PBE+SOC gives SnGeSe2 (P2_1/m, monoclinic) (remark: doubtful) a conduction-band effective mass of 0.21 m_0.
LDA (VWN) gives L12 Pt3Sn (Pm-3m) (at 4 GPa) a DOS within ~0.2 eV of EF of 0.294 states/eV per atom and an average band velocity magnitude at EF of 3.152 10⁵ m/s.
PBE predicts that HfMoO4 (P2_1/c, monoclinic) has a DOS within ~0.4 eV of EF of 0.278 states/eV per atom, a near-EF spin polarization of 76.67 % and a highest spin magnetic moment among all atomic sites of 1.058 Bohr magnetons.
PBEsol predicts that SnGeSi2O8 (Pm, monoclinic) has a lowest zone-center optical phonon frequency (negative if imaginary) of 149.3 cm-1.
PBEsol predicts that CuAu-ordered copper indium selenide (at 1.5 GPa) (remark: without LO-TO splitting) has a highest phonon wavenumber at q = 0 (without LO–TO splitting) of 216 cm-1. In experiments on CuInSe2 (I-42d) at ambient pressure, the highest zone-centre phonon is 212 cm⁻¹ (unpolarised far-infrared reflectivity).
PET-OMAD-S (machine-learned potential) predicts that Ge2SiN4 (Cc, monoclinic) (+1.2% shear strain between [100] and [010]) has an energy relative to the unstrained structure of 0.813 meV atom⁻¹ and a stress in shear of 1.988 GPa.
PBE predicts that In2GaAlO6 (Cm, monoclinic) has a conduction-band effective mass of 0.22 m_0.
GFN1-xTB (tight binding) gives Al2PAs (P3m1, trigonal) a lowest zone-center optical phonon frequency (negative if imaginary) of 67.32 cm-1.
LDA predicts that CuZnO2 (R-3m, rhombohedral) (at 12 GPa) has a DOS within ~0.2 eV of EF of 0.462 states/eV per atom, an average band velocity magnitude at EF of 2.635 10⁵ m/s, a near-EF spin polarization of -98.37 % and a highest spin magnetic moment among all atomic sites of 0.537 Bohr magnetons.
SevenNet-0+D3(BJ) (machine-learned potential) gives Ga4Sb3Bi (P-4m2, tetragonal) an E_form of -0.04 eV atom⁻¹.
AM05 predicts that cubic lead hafnium oxide has a calculated energy band gap of 2.41 eV. In the lab, PbHfO3 (perovskite, Pbam) shows a band gap of 3.4 eV (optical measurement).
PBE+U gives EuIr2Ga3 (Cmcm, orthorhombic) a highest spin magnetic moment among all atomic sites of 6.730 Bohr magnetons.
PBE predicts that CdZn3S3Se (Cm) has an aggregate shear-wave velocity VS of 2.405 km/s and a Debye temperature from elastic constants of 284.2 K.
PBE gives In5P3Sb2 (Cm) (+3.6% biaxial strain in the (001) plane) (remark: doubtful: the gap is so narrow that the bands may be crossed or inverted) a calculated smallest direct gap of 0.038 eV.
PBE predicts that GaAs (gallium(III) arsenide) (on the lattice of GaP) (remark: doubtful) has a total (electronic + ionic) dielectric constant of 13.9. In the lab, unstrained GaAs (F-43m) shows a static permittivity of 12.5 (DC).
PBEsol predicts that CdHgZnTe3 (P3m1, trigonal) (-1.2% biaxial strain in the (0001) plane) has a lowest zone-center optical phonon frequency (negative if imaginary) of 22.67 cm-1.
LDA gives 1T-titanium(IV) selenide (remark: without LO-TO splitting) a highest phonon wavenumber at q = 0 (without LO–TO splitting) of 303 cm-1.
r²SCAN+D3(BJ)-ATM+SOC gives InGaAl2N4 (P-6m2, hexagonal) (at 2 GPa) a volume of 11.4 Å³ per atom.
GW (G₀W₀@PBE) gives ZnTe (zinc telluride) (+1.5% biaxial strain in the (001) plane) a calculated smallest direct gap of 1.791 eV. Experimentally, unstrained ZnTe (F-43m) has a band gap of 2.3 eV (300 K).
r2SCAN predicts that Ti2TaPd3Ge3 (Amm2) (-1.5% biaxial strain in the (100) plane) has a volume of 15.4 Å³ per atom.
r2SCAN predicts that AlTaO4 (aluminium tantalate) (C2/m, monoclinic) (remark: doubtful: it includes the strain energy of another functional's geometry) has an E_form of -3.24 eV atom⁻¹.
LDA gives MgCd2Se3 (P3m1, trigonal) a calculated smallest direct gap of 0.828 eV.
Stillinger-Weber (force field) gives Zn2SSe (P-4m2, tetragonal) a bulk modulus of 84 GPa.
rev-vdW-DF2 gives NbPBr (P3m1, trigonal) a calculated energy band gap of 0.00 eV.